Calculated properties

## HgZn2MgSe4 (Pmm2), sulfur at the selenium position (next to 2 Hg and 2 Zn), sublattice concentration 1/16
PBE+D3(BJ) results
remark: doubtful: it includes the strain energy of another functional's geometry
substitutional energy: -0.29 eV

## ZnRuFeGe (I4/mmm)
DFT (LDA) results
density of electronic states g(E) within roughly 0.4 eV on either side of the Fermi level: 0.901 states/eV per atom
spin polarisation of the electronic states near the Fermi level: -58.27 %
largest local magnetic moment (spin contribution): 1.615 Bohr magnetons

## monoclinic HfO2
DFT-PBE results
a-axis lattice constant: 5.161 Å
cell length b: 5.212 Å
c lattice constant: 5.352 Å
lab value: a = 5.117, b = 5.175, c = 5.291 Å (on the paper's own axes)

## WIrO5 (Amm2)
DFT-PBE results
a-axis lattice constant: 3.788 Å
cell length b: 3.951 Å
c lattice constant: 12.45 Å

## rock-salt AgCl (Fm-3m)
PET-OMAD-S (machine-learned potential) results
arithmetic mean of the Voigt and Reuss shear moduli: 7.98 GPa
polycrystalline Young's modulus (Hill): 22.80 GPa
elastic stiffness c11: 75.25 GPa
elastic stiffness c12: 42.50 GPa
elastic stiffness c44: 4.71 GPa
Poisson's ratio (Voigt–Reuss–Hill average): 0.429
lab value: shear modulus = 8.1 GPa (rock salt, 300 K, Hill average of single-crystal constants, ultrasonic pulse), Young's modulus = 20 GPa, C11 = 58.6 GPa (295 K), C12 = 36 GPa (NaCl structure), C44 = 6.2 GPa (295 K), Poisson's ratio = 0.414 (isotropic average of measured elastic constants)

## In3ScO6 (R3)
HSE03 results
calculated maximum gap around the Fermi energy: 3.418 eV
calculated energy gap between occupied and unoccupied states: 3.418 eV

## CuLaOS (P4/nmm), (100) surface plane, 6.0-Å-thick slab
RPBE results
E_vac − E_VBM: 3.52 eV

## ScSbSeTe2 (R3m), two-dimensional crystal, 1-layer
PBE+D3(BJ) results
cleavage energy: 0.60 J m⁻²

## stishovite (SiO2) (P42/mnm), (100) surface, 14.7 Å film
revPBE results
CBM depth below vacuum: 3.53 eV
lab value: SiO2 (amorphous): electron affinity = 0.9 eV (298 K)

## WTe2, molybdenum at the tungsten position in a sheet, sublattice concentration 1/12
DFT-PBE results
E_vac − E_VBM: 4.66 eV

## NiCoHfSi2 (I-4m2)
DFT-PBEsol results
a-axis lattice constant: 3.688 Å
c lattice constant: 9.629 Å
calculated density: 8.935 g/cm^3
average nearest-neighbor distance ⟨dNN⟩: 2.356 Å
minimum atomic pair distance r_min: 2.233 Å

## δ-WN (P-6m2), (11-20) surface plane, 4.3-Å-thick slab
DFT-PBEsol results
surface energy γ: 2.26 J m⁻²

## hexagonal FeSe, bismuth at the selenium position, sublattice concentration 1/16
LAK results
density of electronic states g(E) within roughly 0.4 eV on either side of the Fermi level: 0.882 states/eV per atom
spin polarisation of the electronic states near the Fermi level: -51.61 %
total spin moment per cell: 54.05 Bohr magnetons
largest local magnetic moment (spin contribution): 3.303 Bohr magnetons

## CrWP2 (P3m1)
DFT-PBE results
density of electronic states g(E) within roughly 0.4 eV on either side of the Fermi level: 0.564 states/eV per atom

## zinc-blende CdS, (110) surface plane, 12.4-Å-thick slab
DFT-PBE results
E_vac − E_VBM: 5.96 eV
lab value: CdS (phase not stated): ionisation energy = 6.7 eV (single crystal, (110) face, 1x1 surface)

## BiSb3Se2Te4 (Pm), two-dimensional crystal, 1-layer
PBE+D3(BJ) results
remark: doubtful
CBM depth below vacuum: 4.11 eV